DFT results

According to LAK, Ti5CN4 (space group C2/m) (+2.25% [001]/[010] shear strain) has a computed energy gap of 0.00 eV.
According to DFT-r2SCAN, Na6AsPO8 (space group P23) (under an applied pressure of 2.5 GPa) has an electron band mass of 0.48 mₑ.
According to DFT-r2SCAN, CrB-type HfAl (space group Cmcm) (remark: without LO-TO splitting) has a highest phonon wavenumber at q = 0 (without LO–TO splitting) of 407 cm-1.
At the HSE06@PBE level, Li3SbS3 (space group R3c) shows a computed smallest direct gap of 3.369 eV.
At the DFT (LDA) level, InGaSeTe (space group P-6m2) shows a computed smallest direct gap of 0.241 eV.
According to DFT-PBE, AlB2P2As (space group P3m1) has an arithmetic mean of the Voigt and Reuss shear moduli of 85.35 GPa, a Hill-averaged Young's modulus of 204.0 GPa, a single-crystal elastic constant C11 of 226.0 GPa, a single-crystal elastic constant C12 of 44.85 GPa and a single-crystal elastic constant C13 of 45.12 GPa.
According to DFT-PBEsol, HfZrO4 (space group P-4m2) (under an applied pressure of 6 GPa) has an a-axis lattice constant of 3.540 Å, a c of 5.089 Å, a calculated density of 8.690 g/cm^3, an average nearest-neighbour interatomic distance of 2.060 Å, a shortest center-to-vertex distance in the O coordination polyhedron of 2.055 Å and a longest center-to-vertex distance in the O coordination polyhedron of 2.065 Å.
Experimentally, GaTe (monoclinic, C2/m) has a hole mass of 1.34 m_e. According to MS2, GaTe (space group R3m) (remark: doubtful: the gap is so narrow that the bands may be inverted) has a hole conductivity effective mass (directional harmonic mean) of 0.175 mₑ.
At the r2SCAN+D3(BJ) level, HfSnSe2Te2 (space group Pm) ((100) plane strained biaxially by +2.4%) shows a longest center-to-vertex distance in the Te coordination polyhedron of 2.966 Å and a strain along the (100) plane normal of -2.722 %.
As measured, PbS0.5Se0.5 (alloy, Fm-3m) has a band gap of 0.33 eV (300 K). According to DFT-PBE, Pb2SSe (space group P4/mmm) has a computed smallest direct gap of 0.344 eV.
At the DFT-PBEsol level, RuPdSi2 (space group P2_1) shows a mean Pd-site bond distance (CN = 13) of 2.703 Å.
According to DFT-PBEsol, SiTiN (space group Pmn2_1) has a magnetization M of 0.19 μB per atom.